DFT results

Measurements on SnO2 (P42/mnm) find an ionisation energy of 7.9 eV. When the (100) face of SnO<sub>2</sub> (space group No. 62) (9.2 Å film) is calculated with DFT-PBEsol, the E<sub>vac</sub> − E<sub>VBM</sub> is 7.05 eV.
When Pd<sub>2</sub>SiGeSe<sub>6</sub> (space group No. 8) is calculated with rev-vdW-DF2, the computed E<sub>g</sub> is 0.68 eV.
When a neutral missing Ti atom in TaTiGe (space group No. 157) (27-atom cell, from the pure elements) is calculated with DFT-r2SCAN, the E<sub>form</sub> is 1.32 eV.
We ran DFT-r2SCAN on an In-for-Ti substitution in C15 Cr<sub>2</sub>Ti (1 in 8) and found that its DOS within ~0.4 eV of E<sub>F</sub> is 0.733 states/eV per atom.
When the (11-20) face of Cd<sub>3</sub>MgSeTe<sub>3</sub> (space group No. 156) (9.0 Å film) is calculated with DFT-HSE06, the EA is 3.60 eV.
We ran WC on a (110) slab of Cu<sub>2</sub>RhMg<sub>3</sub> (about 9 Å thick, with Zn for the outermost Mg) (remark: doubtful) and found that its DOS within ~0.2 eV of E<sub>F</sub> is 0.505 states/eV per atom.
We ran DFT-PBEsol on the (10-10) face of Mo<sub>5</sub>Ta (space group No. 164) (15.5 Å film) and found that its computed E<sub>g</sub> is 0.00 eV.
When ordered Hg<sub>0.5</sub>Zn<sub>0.5</sub>Te (space group No. 156) is calculated with vdW-DF3-opt1, the computed energy gap between occupied and unoccupied states is 0.000 eV.
We ran DFT-PBEsol on the (11-20) face of WPdP<sub>2</sub> (space group No. 194) (8.5 Å film) and found that its surface energy per unit area is 1.88 J/m2.
We ran DFT-PBEsol on Y<sub>4</sub>CS<sub>2</sub> (space group No. 65) and found that its DOS within ~0.4 eV of E<sub>F</sub> is 0.532 states/eV per atom.
We ran DFT-PBEsol on a neutral missing Ni atom (site 2 of 3) in Ga<sub>3</sub>Ni<sub>4</sub>Y<sub>2</sub>Si (space group No. 115) (30-atom cell) and found that its DOS within ~0.4 eV of E<sub>F</sub> is 0.599 states/eV per atom.
We ran DFT (LDA) on the (110) face of Tl<sub>2</sub>S<sub>2</sub>Te (space group No. 36) (17.8 Å film) and found that its E<sub>vac</sub> − E<sub>VBM</sub> is 4.63 eV.
We ran DFT-HSE06 on AsS<sub>2</sub> (space group No. 4) and found that its computed max. energy gap near E<sub>F</sub> is 2.117 eV and its computed energy gap between occupied and unoccupied states is 2.117 eV.
We ran DFT-PBEsol on the (110) surface of V2MoPd (space group P4/mmm) (10.8 Å film) and found that its DOS within ~0.2 eV of E<sub>F</sub> is 1.068 states/eV per atom.
We ran DFT-r2SCAN on neutral interstitial Sn in ordered Sn<sub>0.5</sub>Ge<sub>0.4375</sub>Si<sub>0.0625</sub> (space group No. 156) (48-atom cell) and found that its max. displacement of host atoms is 2.040 Å.
When Rh<sub>4</sub>SiP (space group No. 166) is calculated with BEEF-vdW, the DOS within ~0.4 eV of E<sub>F</sub> is 0.577 states/eV per atom.
We ran DFT-HSE06 on a neutral missing Ag atom in BiAgAuSe<sub>3</sub> (space group No. 11) (24-atom cell, from the pure elements) (remark: doubtful: it includes the strain energy of another functional's geometry) and found that its E<sub>form</sub> is -0.14 eV.
Experiment gives Ni (Fm-3m) a shear modulus of 76 GPa (fcc), a Young's modulus of 210 GPa (approximate), a C11 of 261.2 GPa (0 K), a C12 of 147.3 GPa (cubic, single crystal, 298 K), a C44 of 124 GPa (298 K) and a Poisson's ratio of 0.3 (fcc, 298 K). We ran MACE-MPA-0 (machine-learned potential) on fcc Ni and found that its G<sub>Hill</sub> is 94.92 GPa, its Young's modulus (Voigt–Reuss–Hill average) is 248.4 GPa, its elastic stiffness c11 is 290.1 GPa, its elastic stiffness c12 is 179.1 GPa, its elastic stiffness c44 is 136.0 GPa and its Poisson's ratio (Voigt–Reuss–Hill average) is 0.308.
When the (010) surface of Ti3C2N (space group Immm) (6.4 Å film) is calculated with DFT-r2SCAN, the mean NN distance is 2.097 Å, the slab thickness between the outermost nuclei is 4.364 Å and the minimum interatomic distance is 2.042 Å.
When epsilon-Co<sub>3</sub>N is calculated with PBEsol+DMFT, the largest paramagnetic-state d-shell local moment at long times is 0.515 Bohr magnetons and the maximum instantaneous local moment of a d shell is 1.554 Bohr magnetons.
When a neutral O interstitial in LaIrZn11 (space group P-1) (26-atom cell, from the pure elements) is calculated with DFT-PBEsol, the E<sub>form</sub> is -2.41 eV.
When a (11-20) slab of CoFe<sub>6</sub> (about 10 Å thick ({321} on the underlying cubic axes), with Al for the outermost Fe) is calculated with DFT-PBEsol, the mean NN distance is 2.394 Å, the vertical distance between the top and bottom atoms is 9.789 Å and the nearest-neighbor distance between a substituted site and the rest of the film is 2.439 Å.
We ran HSE03 on the (101) face of Zn<sub>2</sub>Pd<sub>3</sub>Ti (space group No. 123) (11.0 Å film) and found that its E<sub>vac</sub> − E<sub>F</sub> is 4.17 eV.
We ran DFT-HSE06 on neutral interstitial Ca in TiIn<sub>2</sub>CaO<sub>6</sub> (space group No. 146) (40-atom cell) (remark: doubtful: the moment doesn't fit the electron count, so bands are partly filled on this k-mesh) and found that its computed max. energy gap near E<sub>F</sub> is 2.861 eV, its computed energy gap between occupied and unoccupied states is 0.000 eV, its net magnetic moment of the simulation cell (spin only) is 1.75 Bohr magnetons and its largest local magnetic moment (spin contribution) is 0.845 Bohr magnetons.
We ran HISS on BiAuOS (space group No. 67) and found that its DOS within ~0.4 eV of E<sub>F</sub> is 0.013 states/eV per atom.
When a neutral missing Zn atom (site 1 of 7) in Zn<sub>7</sub>MgSeTe<sub>7</sub> (space group No. 8) (32-atom cell) is calculated with DFT-r2SCAN, the mean outward displacement of first-shell atoms from the defect site is -0.104 Å and the max. displacement of host atoms is 0.220 Å.
When the (110) face of SnInAg (space group No. 216) (4.7 Å film) is calculated with DFT-r2SCAN, the E<sub>vac</sub> − E<sub>F</sub> is 4.30 eV.
We ran DFT-r2SCAN on neutral Ta on the W site in W<sub>2</sub>Ta<sub>5</sub> (space group No. 166) (28-atom cell, W-rich) and found that its E<sub>form</sub> is 0.37 eV.
When a Rh-for-Al substitution (6-fold site) in δ-Al<sub>3</sub>Pd<sub>2</sub> (1 in 27) is calculated with HISS, the DOS within ~0.4 eV of E<sub>F</sub> is 0.248 states/eV per atom.
When SnSi<sub>6</sub> (space group No. 12) is calculated with DFT-r2SCAN, the lattice constant a is 6.857 Å, the lattice parameter b is 3.960 Å and the cell length c is 22.82 Å.
When AuCs<sub>5</sub>AsP (space group No. 160) is calculated with PET-OMAD-S (machine-learned potential), the volume per atom is 36.9 Å3/atom.
We ran DFT-r2SCAN on a Cd-for-Si substitution in beta-Sr<sub>2</sub>SiO<sub>4</sub> (1 in 4) (remark: doubtful: two programs disagree under PBEsol) and found that its net magnetic moment of the simulation cell (spin only) is 2 Bohr magnetons and its largest local magnetic moment (spin contribution) is 0.615 Bohr magnetons.